the lead zinc selenide Pb5ZnSe6 (C2/m, no. 12) was studied in HSE06, where its average volume per atom equals 27.7 Å³ per atom.
Measurements on unstrained C6H6N4O2 (P-1) find a volume of 9.31 Å³/atom (153 K, diffraction). Within PET-OMAD-S+D3(BJ) (machine-learned potential), C6H6N4O2 (P-1, no. 2) (+3% biaxial strain parallel to (001)) is found to have an average volume per atom of 9.1 Å³ per atom.
Within r2SCAN, CsHTe (P21/m) (at 1 GPa) is found to have an average volume per atom of 33.0 Å³ per atom.
Within PBEsol, BaYBS4 (C2/m, no. 12) is found to have an average volume per atom of 22.2 Å³ per atom.
Within r2SCAN, the cadmium magnesium zinc sulfide CdMg2ZnS4 (P3m1, no. 156) (P3m1 configuration, 40% heteroatomic pairs) is found to have an average volume per atom of 22.5 Å³ per atom.
BaSrIn2 (R3m) was studied in PBEsol, where its average volume per atom equals 37.1 Å³ per atom.
MgY2Ag intermetallic (P4/mmm, no. 123) was studied in PET-OMat-S (machine-learned potential), where its average volume per atom equals 25.6 Å³ per atom.
HfPtAu7 (Imm2) was studied in PBEsol, where its average volume per atom equals 17.1 Å³ per atom.
Within PET-OMAD-S (machine-learned potential), Sn3SiC (Ima2, no. 46) is found to have an average volume per atom of 20.2 Å³ per atom.
the lanthanum indium telluride La3InTe6 (R3m, no. 160) was studied in rev-vdW-DF2, where its average volume per atom equals 37.1 Å³ per atom.
Hf5RhCo4 (P4/mmm) was studied in PBEsol, where its average volume per atom equals 15.3 Å³ per atom.
Fe3CoPdNi intermetallic (P4mm, no. 99) was studied in EAM (force field) (remark: doubtful: it relaxed to a cell whose proportions differ from the given one's by over 8%), where its average volume per atom equals 12.0 Å³ per atom.